Within r2SCAN, V₃GaN in Cmcm is found to have a bulk modulus of 155 GPa.
BiGaTeO6 in P312 was studied in PBEsol, where its bulk modulus equals 144 GPa.
HfZrIr₂ in Cmcm was studied in r2SCAN, where its bulk modulus equals 208 GPa.
SrSn₂O₅ in Pbam was studied in r2SCAN, where its bulk modulus equals 119 GPa.
Within r2SCAN, La₁₁Ir₄In₉ in Cmmm is found to have a bulk modulus of 56 GPa.
Within r2SCAN+rVV10, LaIrIn₄ in Cmcm is found to have a bulk modulus of 84 GPa.
Within r2SCAN, Sc₅Ti₃N₈ in R-3m is found to have a bulk modulus of 243 GPa.
Within r2SCAN+rVV10, La₅Te₅S₂ in C2/m is found to have a bulk modulus of 55 GPa.
SrAl₂Si₂O₈ in C2/c was studied in r2SCAN, where its bulk modulus equals 91 GPa. As measured, it has a bulk modulus of 84 GPa (monoclinic feldspar, single crystal, single-crystal XRD in diamond-anvil cell).
ullmannite-type BiIrSe was studied in r2SCAN+rVV10, where its bulk modulus equals 135 GPa.
MgNi5B2 in Immm was studied in r2SCAN, where its bulk modulus equals 182 GPa.
Within r2SCAN+D4, GaTe in R3m is found to have a bulk modulus of 24 GPa. In the lab, GaTe (C2/m) shows a bulk modulus of 30 GPa (lattice constants under pressure).